Calculated properties

MoTaSi₂ (R-3m) by PET-MAD-S 1.6 (machine-learned potential) (remark: without LO-TO splitting) -> highest optical phonon frequency at Γ 369 1/cm
ScAlN₂ (P4/mmm) by DFT-PBEsol (remark: without LO-TO splitting) -> highest optical phonon frequency at Γ 631 1/cm
Lu₂InGaO₆ (P-6m2) by DFT-PBE (remark: without LO-TO splitting) -> highest optical phonon frequency at Γ 660 1/cm
sellaite (MgF₂), uniaxial strain ε = -4.5% along [100] by WC (remark: without LO-TO splitting) -> highest optical phonon frequency at Γ 502 1/cm; vs measured: unstrained MgF2 (P42/mnm): highest zone-centre phonon 515 cm⁻¹ (polarized Raman scattering at room temperature)
rock-salt VC (Fm-3m), at a pressure of 12 GPa by GFN1-xTB (tight binding) (remark: without LO-TO splitting) -> highest optical phonon frequency at Γ 484 1/cm
Au₂Ag₃In₃ (Pmm2) by MACE-MPA-0 (machine-learned potential) (remark: without LO-TO splitting) -> highest optical phonon frequency at Γ 135 1/cm
GeSiO4 (Cmmm), +1.5% biaxial strain in the (001) plane, other dimensions held by rigid-ion Morse (force field) (remark: without LO-TO splitting) -> highest optical phonon frequency at Γ 967 1/cm
Al₄SbPAs₂ (Pm), uniaxial strain ε = +0.75% along [001] by PET-MAD-S 1.6 (machine-learned potential) (remark: without LO-TO splitting) -> highest optical phonon frequency at Γ 394 1/cm
Ga₂BAs₃ (Imm2), (010) plane strained biaxially by -3% by DFT-PBE (remark: without LO-TO splitting) -> highest optical phonon frequency at Γ 596 1/cm
Li₂LuInI₆ (Fm-3m) by PET-OMat-S (machine-learned potential) (remark: without LO-TO splitting) -> highest optical phonon frequency at Γ 126 1/cm
NbP (I4₁md), at a pressure of 2.5 GPa by MACE-MPA-0 (machine-learned potential) (remark: without LO-TO splitting) -> highest optical phonon frequency at Γ 289 1/cm; vs measured: NbP (I41md) at ambient pressure: highest zone-centre phonon 391 cm⁻¹ (single crystal, Raman at room temperature)
4H-Ge by PW91 (remark: without LO-TO splitting) -> highest optical phonon frequency at Γ 274 1/cm; vs measured: Ge (diamond, Fd-3m): highest zone-centre phonon 300.7 cm⁻¹ (single crystal, 298 K, Raman scattering)